B3LYP predicts that inverse spinel CoFe2O4 (Imma, #74) has a compression modulus of 183 GPa. Experiment gives CoFe2O4 (inverse spinel, Fd-3m) a bulk modulus of 179.4 GPa (298 K, reciprocal of measured compressibility). LDA gives cubic BaZrO3 (Pm-3m) a compression modulus of 175 GPa. BEEF-vdW gives Ni3P (I-4, #82) a compression modulus of 189 GPa. In the lab, Ni3P (I-4) shows a bulk modulus of 195 GPa (295 K, synchrotron XRD in a diamond anvil cell with neon). revPBE, Reuss's bound, as under hydrostatic pressure predicts that rutile TiO2 (P42/mnm) has a compression modulus of 188 GPa. When TiO2 (P42/mnm) is measured, the bulk modulus is 210 GPa (rutile). PBE predicts that wurtzite CdS has a compression modulus of 53 GPa. Measurements on it find a bulk modulus of 62 GPa. BEEF-vdW gives hcp Ho a compression modulus of 45 GPa. Experiment gives it a bulk modulus of 40 GPa (293 K, adiabatic). LDA predicts that dolomite CaMg(CO3)2 (R-3, #148) has a compression modulus of 108 GPa. Experiment gives CaMg(CO3)2 (R-3) a bulk modulus of 94.9 GPa (dolomite). optB86b-vdW gives Cs2AgBiCl6 double perovskite (Fm-3m, #225) a compression modulus of 30 GPa. B3LYP, Reuss's bound, as under hydrostatic pressure gives CaTiSiO5 (C2/c) a compression modulus of 124 GPa. Experiment gives it a bulk modulus of 131.4 GPa (titanite structure, A2/a, isothermal, high-pressure phase, fit to data above 3.6 GPa, K' fixed at 4, high-pressure X-ray diffraction). B3LYP predicts that NiCr2O4 (Fd-3m) has a compression modulus of 186 GPa. In the lab, NiCr2O4 (I41/amd) shows a bulk modulus of 183 GPa (powder, 300 K, synchrotron XRD in helium-loaded diamond-anvil cell). optB86b-vdW predicts that bcc Ba has a compression modulus of 10 GPa. In the lab, it shows a bulk modulus of 10.3 GPa (bcc, 298 K, annealed). MS2 predicts that rock salt SrSe has a compression modulus of 46 GPa. In the lab, SrSe (Fm-3m) shows a bulk modulus of 45 GPa (powder, high-pressure X-ray diffraction). BEEF-vdW gives K (Im-3m, #229) a compression modulus of 4 GPa. In experiments on it, the bulk modulus is 3.18 GPa (bcc). PBE0, Reuss's bound, as under hydrostatic pressure gives brucite Mg(OH)2 a compression modulus of 34 GPa. In the lab, it shows a bulk modulus of 39.6 GPa (brucite). r²SCAN+D3 gives sursassite (Mn2Al3Si3O11(OH)3) (remark: D3 may have made this false) a compression modulus of 149 GPa. revPBE+D3 predicts that skutterudite RhAs3 has a compression modulus of 133 GPa. Experimentally, it has a bulk modulus of 130 GPa (skutterudite). revTPSS predicts that AlO(OH) (Pmn21) has a compression modulus of 166 GPa. When it is measured, the bulk modulus is 162.9 GPa (single crystal, Brillouin scattering). r²SCAN+D4, Reuss's bound, as under hydrostatic pressure predicts that rhombohedral Bi (R-3m, #166) has a compression modulus of 29 GPa. In the lab, it shows a bulk modulus of 31.3 GPa (293 K). PBEsol, Reuss's bound at 300 K, on the crystal relaxed again in that gives cubic CaF2 a compression modulus of 79 GPa. In experiments on it, the bulk modulus is 82.71 GPa (single crystal). revPBE predicts that half-Heusler HfCoSb has a compression modulus of 134 GPa. PBE gives pyrite FeS2 (Pa-3) a compression modulus of 157 GPa. When FeS2 (Pa-3) is measured, the bulk modulus is 147.4 GPa (pyrite, adiabatic). LDA predicts that 1T-VSe2 has a compression modulus of 53 GPa. In experiments on it, the bulk modulus is 46.5 GPa (1T trigonal, 300 K, high-pressure powder x-ray diffraction). revPBE+D3 gives body-centered cubic Nb a compression modulus of 188 GPa. Experiment gives it a bulk modulus of 170.3 GPa (bcc). optB88-vdW gives GdAlO3 perovskite (Pnma) a compression modulus of 192 GPa. When it is measured, the bulk modulus is 203 GPa.